Calculated properties

| Formula | Space group | System | Functional | Remark | Result | lab value |
|---|---|---|---|---|---|---|
| rutile tungsten(IV) oxide | - | - | PBEsol | - | volume 11 Å³ per atom | WO2 (P21/c): volume = 11.09 Å³/atom (diffraction) |
| Pb2BiNbO6 | P4/mmm | - | PBE | - | lowest optical phonon at the zone centre (negative if imaginary) -242.4 cm⁻¹ | - |
| MgGeN2 | P-6m2 | - | PBEsol | - | lattice constant a 3.505 Å; lattice constant c 4.141 Å; density 4.709 g/cm³; mean distance to the nearest neighbour 2.024 Å | MgGeN2 (Pna21): density = 4.41 g/cm³ (X-ray density, X-ray powder diffraction) |
| Sr2HfZrO6 | P21/c | +2.4% biaxial strain in the (001) plane, other dimensions held | PBE | doubtful | hole mass (harmonic mean over directions) 4.638 m_e | - |
| Si5Ge3 | P-43m | -0.75% uniaxial strain along [110] | SevenNet-0 (machine-learned potential) | - | volume 21 Å³ per atom | - |
| HfSnO4 | Cmmm | sheared by +4.5% between the [010] and [001] axes | PET-OMat-S (machine-learned potential) | - | lowest optical phonon at the zone centre (negative if imaginary) 69.06 cm⁻¹ | - |
| rhombohedral bismuth iron oxide | R3c | - | PBE | - | lattice constant a 5.619 Å; lattice constant c 14.02 Å; density 8.127 g/cm³; mean distance to the nearest neighbour 2.025 Å | a = 5.571, c = 13.858 Å (rhombohedrally distorted perovskite, single crystal, hexagonal setting, single-crystal diffraction), density = 8.39 g/cm³ (polycrystal, X-ray) |
| GaAlNP | Pmm2 | -1% (010) biaxial strain | rVV10 | doubtful | density of states within about 0.2 eV of the Fermi level 0.040 states/eV per atom | - |
| Na6AsPO8 | P23 | at a pressure of 2.5 GPa | mBJ | doubtful | hole mass (harmonic mean over directions) 8.236 m_e | - |
| Ti2MoN3 | P-3m1 | - | rSCAN | - | density of states within about 0.2 eV of the Fermi level 0.499 states/eV per atom | - |
| NaCl-type hafnium(IV) carbide | - | +0.5% (001) biaxial strain | SevenNet-0 (machine-learned potential) | - | volume 13 Å³ per atom | - |
| GdBi2O4Br | P4/mmm | - | LDA | - | magnetic moment 0.9 μB per atom | - |
| CdZnTe2 | P3m1 | - | PBEsol | - | calculated band gap 0.7 eV | - |
| Ce2ZrO6 | P-3m1 | - | PBE | - | calculated smallest direct gap 1.743 eV | - |
| WMo5N6 | P-3m1 | sheared by +6.75% between the [0001] and [11-20] axes | PET-OMAD-S (machine-learned potential) | - | energy relative to the unstrained cell 40.78 meV/atom; shear stress 19.82 GPa | - |
| CdIn | P-6m2 | - | PW91 | - | density of states within about 0.2 eV of the Fermi level 0.447 states/eV per atom | - |
| titanium | Fm-3m | - | GFN1-xTB (tight binding) | - | bulk modulus 153 GPa | Ti (P63/mmc): bulk modulus = 110 GPa (polycrystal, 99.0% Ti, annealed bar) |
| WMoSSe3 | Cm | +1.8% shear strain between [010] and [100] | HSE06@PBE | doubtful: the k-points may have missed a band edge, or a crossing of bands | calculated band gap 1.2 eV | - |
| Zn4S2SeTe | P3m1 | - | PBEsol | doubtful: the gap is so narrow that the bands may be inverted | hole mass (harmonic mean over directions) 0.256 m_e | - |
| CdZn2Se3 | P3m1 | - | PET-OMAD-S (machine-learned potential) | - | bulk modulus 57 GPa | - |
| ZnIn | C2/m | - | PBE | - | density of states within about 0.2 eV of the Fermi level 0.365 states/eV per atom; Drude plasma energy (mean over directions) 9.802 eV; resistivity times mean free path, ρλ (mean over directions) 7.546 10⁻¹⁶ Ω m² | - |
| InGa3TeSe3 | P3m1 | +3% (0001) biaxial strain | PBE+D3(BJ) | - | lattice constant a 4.023 Å; lattice constant c 15.91 Å; density 5.125 g/cm³; mean distance to the nearest neighbour 2.569 Å; shortest distance from Se to its first shell of neighbours 2.552 Å; longest distance from Se to its first shell of neighbours 2.559 Å | - |
| W2Ti2Si3Ge | Pmm2 | (010) in-plane biaxial strain of +2%, no out-of-plane cell relaxation | PET-OMat-S (machine-learned potential) | - | energy relative to the unstrained cell 12.10 meV/atom; mean in-plane stress, positive in tension 6.008 GPa | - |
| SnCO4 | Cc | -2% biaxial strain in the (001) plane | PBE | - | calculated smallest direct gap 2.723 eV | - |
| LaMnSi | P4/nmm | spins ferromagnetic | PBE | - | magnetic moment 0.6 μB per atom | LaMnSi (PbFCl type, P4/nmm): saturation moment per atom = 0.08 μB |
| Lu2Sc2InGa2N7 | Imm2 | - | PET-OMAD-S (machine-learned potential) | - | formation energy -1.0 eV per atom | - |
| GaAlN2 | P3m1 | - | GW (G0W0 from PBEsol) | - | calculated band gap 4.3 eV | - |
| indium(II) sulfide | I4/mcm | +1.5% strain along the [001] axis, no transverse cell relaxation | PBE | - | mean distance to the nearest neighbour 2.737 Å; shortest distance from S to its first shell of neighbours 2.520 Å; longest distance from S to its first shell of neighbours 2.520 Å | - |
| plumbous bromide | - | 2D form | LDA | - | calculated band gap 2.6 eV | - |
| VS2 | - | sheet, on the lattice of TaS2 | WC | - | lowest optical phonon at the zone centre (negative if imaginary) 173.6 cm⁻¹ | - |
| KCoO2 | Cmme | +2% biaxial strain in the (001) plane | LDA | - | lattice constant a 5.319 Å; lattice constant b 5.322 Å; lattice constant c 7.604 Å; density 4.013 g/cm³; mean distance to the nearest neighbour 2.018 Å; shortest distance from O to its first shell of neighbours 1.722 Å | unstrained KCoO2 (tetragonal, P4/nmm): density = 3.65 g/cm³ (powder, directly measured, not X-ray density) |
| MoSi2-type AlAu2 | I4/mmm | - | revPBE | without LO-TO splitting | highest zone-center phonon 192 cm⁻¹ | - |